Simulation summary

According to hybrid DFT (HSE06), InGaS2Se [Cm] has a calculated E_g (direct) of 1.448 eV. According to HSE12s, the (001) surface of ordered Cd0.5Hg0.5Te [Pnma] (6.0 Å thin film) has a calculated E_g (direct) of 1.158 eV. At the r²SCAN+D3(BJ) level, YSc4AlN6 [C2/m] (remark: doubtful: the cell's symmetry or starting geometry may have kept it from a lower structure) shows a calculated E_g (direct) of 0.635 eV. According to HISS, the (010) surface of CdZn4Se2Te3 [Cm] (4.2 Å thin film) has a calculated E_g (direct) of 3.438 eV. According to hybrid DFT (HSE06), Sc2Zr2O7 [C2/m] has a calculated E_g (direct) of 6.078 eV. According to hybrid DFT (HSE06), the (100) surface of Sr2GaNbO6 [I4/m] (8.3 Å thin film) has a calculated E_g (direct) of 4.376 eV. In experiments on bulk Sr2GaNbO6 (I4/m), the band gap is 3.8 eV (powder, diffuse reflectance). At the GW (G0W0@r²SCAN) level, the (110) surface of RbTlS [C2/m] (8.4 Å film) shows a calculated E_g (direct) of 3.067 eV. According to HSE06+D3, a sheet of SnSSe [P2/m] (2 layers) has a calculated E_g (direct) of 1.776 eV.